DFT results

formula  functional  volume [Å^3/atom]  observed
A15 niobium stannide  PET-MAD-S 1.6 (machine-learned potential)  18.8  volume = 18.33 Å³/atom (diffraction)